formula; space group; case; functional; share of the lattice thermal conductivity that is tunnelling between modes at 300 K by the Boltzmann equation in a learned potential [%]; share of the heat-carrying phonons' scattering that is by four-phonon collisions at 300 K by the Boltzmann equation in a learned potential [%]; free path beyond which half of the heat is carried at 300 K by the Boltzmann equation in a learned potential [nm]; lattice thermal conductivity along a at 300 K by the Boltzmann equation in a learned potential [W/(m K)]; lattice thermal conductivity along b at 300 K by the Boltzmann equation in a learned potential [W/(m K)]; lattice thermal conductivity along c at 300 K by the Boltzmann equation in a learned potential [W/(m K)]; measured
SrZrN2; R-3m; temperature: 300; Boltzmann equation in PET-MAD, on a structure that the potential relaxed and DFT didn't; 4.81; 16.7; 11.4; 6.94; 6.94; 6.09; -
monoclinic Ca2GaGeN; P21/m, #11; temperature: 300; Boltzmann equation in PET-MAD, on a structure that the potential relaxed and DFT didn't; 5.04; 6.1; 34.7; 3.23; 4.05; 1.90; -
rhombohedral SbSiTe3; R-3, #148; temperature: 300; Boltzmann equation in PET-MAD, on a structure that the potential relaxed and DFT didn't; 3.46; 6.7; 38.0; 3.69; 3.69; 0.79; thermal conductivity 1 W/(m K) (polycrystal, 310 K, less the electrons' part)
chalcopyrite silver indium telluride; -; temperature: 300; Boltzmann equation in PET-MAD, on a structure that the potential relaxed and DFT didn't; 5.09; 28.9; 124.3; 1.77; 1.77; 1.82; thermal conductivity 1.55 W/(m K) (chalcopyrite)
monoclinic calcium titanium oxide Ca2Ti3O8; C2/m, #12; temperature: 300; Boltzmann equation in PET-MAD, on a structure that the potential relaxed and DFT didn't; 25.00; 16.0; 12.7; 2.92; 3.74; 3.93; -